Simulation summary

LDA gives an indium-for-cadmium substitution in rhombohedral ordered Cd0.5Zn0.5Se in R3m (1 in 7) a calculated widest band gap in the vicinity of the Fermi level of 0.409 eV and a calculated energy gap between occupied and unoccupied states of 0.000 eV. When undoped Cd0.5Zn0.5Se (alloy, F-43m) is measured, the band gap is 2.1 eV (experimental value quoted from Adachi's 2009 compilation).
PET-MAD-S 1.6 (machine-learned potential) gives a neutral germanium vacancy (site 1 of 3) in tetragonal ordered Sn0.1Si0.4Ge0.5 in I-4m2 (30-atom cell, from the pure elements) a defect formation energy of 1.48 eV.
MACE-MPA-0 (machine-learned potential) predicts that rhombohedral Hf3Zr2C2N3 in R3m has an incompressibility of 273 GPa.
GGA-PBEsol predicts that a (11-20)-oriented surface of trigonal PtCuAl3 intermetallic in P3m1 (4.2 Å film) has an electronic density of states near the Fermi level (within about 0.2 eV) of 0.383 states/eV per atom.
GGA-PBE predicts that monoclinic Cr3Te4 has a lattice parameter along the a axis of 14.11 angstrom, a b-axis lattice constant of 4.000 angstrom, a unit-cell parameter c of 6.971 angstrom, a volumetric mass density of 6.387 g/cm^3, a mean distance to the closest neighbouring atom of 2.753 angstrom and a lattice angle β of the conventional cell of 118.2 °. When it is measured, a = 14.02, b = 3.94, c = 6.87 Å (monoclinic, powder XRD, on the paper's own axes).
PET-MAD-S 1.6 (machine-learned potential) predicts that cubic ordered InAs0.25P0.75 in P-43m has a ΔE_f of -0.37 eV atom⁻¹.
LDA predicts that Te-I(0001) (4.0 Å film) has a vacuum work function of 4.32 eV. In the lab, Te (P3121) shows a work function of 4.95 eV.
GGA-PBE gives In6As2PSb3 in P31m (remark: doubtful: the k-mesh, or the interpolation on it, may be too coarse) an elastic-constant Debye temperature T_D of 203.1 K.
AM05 predicts that a (11-20) film of PtCu (about 10 Å thick ({110} on the underlying cubic axes), with Co for the outermost Cu) has a magnetization M of 0.36 μB per atom.
PET-MAD-S 1.6 (machine-learned potential) predicts that rhombohedral scandium tantalum carbide ScTaC2(11-20) in R-3m (7.9 Å film) has a surface energy of 3.39 J m-2.
GGA-PBE predicts that a cadmium-for-lithium substitution in α-LiSiNO (1 in 8) has a maximum local spin moment of 0.089 Bohr magnetons.
HSE06@PBE predicts that monoclinic Bi2Sb2S3Se3 in Cm has a calculated VBM–CBM gap of 0.87 eV.
HSE gives monoclinic GaAlSbAs in Pm (remark: doubtful: it includes the strain energy of another functional's geometry) a ΔE_mix vs. R3m GaAlSb2 and R3m GaAlAs2 of 35.20 meV per atom.
PET-OMAD-S (machine-learned potential) predicts that gamma-CuBr(110) (15.8 Å film) has a surface energy of -0.03 J m-2.
GGA-PBEsol gives a neutral zinc-on-magnesium antisite (site 2 of 2) in trigonal ordered Mg0.5Zn0.5O in P3m1 (32-atom cell) an average nearest-neighbor outward relaxation at the defect site of 0.011 angstrom and a largest atomic shift in the host crystal of 0.018 angstrom.
GGA-PBE predicts that the (11-20) surface of delta-WN in P-6m2 (7.1 Å film) (remark: doubtful: it includes the strain energy of another functional's geometry) has a surface energy of 1.82 J m-2.